With r²SCAN, we obtain for cubic perovskite CaCsF3 (Pm-3m, #221) a bulk modulus of 55 GPa. In the lab, CaCsF3 (Pm-3m) shows a bulk modulus of 50.9 GPa (from measured elastic constants).
With r²SCAN, we obtain for InAg3Y4 (R-3m, #166) a bulk modulus of 69 GPa.